Compound; Space group; Case; Theory; Remark; Net moment [μB per atom]; expt.
Co5Si; P-62m; -; MVS; -; 1.4; -
Ca2Co3Cd; R-3m; 120-degree spin ordering; HISS; -; 0.0; -
FeI3; P-31m; -; HSE06 hybrid DFT; -; 1.2; -
Co2Al2Cu3; I4mm; -; r2SCAN meta-GGA; -; 0.3; -
UCuP2; I4/mmm; -; DFT-LDA; -; 0.3; net moment = 0.245 μB/atom (by magnetic measurements, on a single crystal)
Sc2VAlO6; R3; -; DFT (PBEsol); -; 0.2; -
Fe3Pt2PdNi6; Pmm2; -; N12; -; 1.1; -
C4H14Br2CoN2O6; P21/c; same cell size and shape as C4H14Cl2CoN2O6; DFT (PBEsol); -; 0.1; -
Ba3HfMn2O9; P-3m1; applied [0001]–[11-20] shear of +3%; r2SCAN meta-GGA; -; 0.0; -
Cu3FePdNi3; P4mm; -; r2SCAN meta-GGA; -; 0.5; -
Pt3Ni3Zn2; Pmmm; -; optB86b-vdW+SOC; -; 0.2; -
PdCoNi6; Pmm2; -; TPSS; -; 0.8; -
NaTbO2; C2/m; ordered P2/m structure with 50% unlike-atom pairs; HSE06 hybrid DFT; -; 1.5; -
CeIrCoSi2; F222; -; DFT (PBEsol); -; 0.1; -
HfNbMn3Ge4; Fmm2; -; DFT (PBEsol); -; 0.6; -
Sc3HfCo4; Pmmm; under biaxial strain of +0.75% in the (001) plane; r2SCAN meta-GGA; -; 0.2; -
U2Ni2In; P4/mbm; +2.4% biaxial strain in the (001) plane; r2SCAN+SOC; -; 0.7; -
Mg4MnCd3S4Te4; Cm; +3% [010] uniaxial strain; LAK; -; 0.3; -
In2NiFeF7; Imm2; -; PBE+U; -; 0.3; -
URhAl; P-62m; -; r2SCAN meta-GGA; -; 0.7; saturation moment per atom = 0.35 μB (single crystal, 2 K, SQUID magnetometry)
Mn2RuGa; P4/mmm; P = 8 GPa; DFT (PBEsol); -; 0.0; Mn2RuGa (C1b, F-43m): saturation moment per atom = 0.1 μB (cubic film)
Cu2MnGeS4; I-42m; under biaxial strain of +2% in the (001) plane; SCAN; -; 0.6; -
Co3Fe; P63/mmc; -; DFT (PBEsol); -; 1.8; -
beta-BiFeO3; Pnma; at 6 GPa; HSE06 hybrid DFT; not the ground state; 1.0; BiFeO3 (perovskite): saturation moment per atom = 0.01 μB (in a saturating field, 5 K, weak ferromagnetism of canted antiferromagnet, epitaxial film, SQUID magnetometry)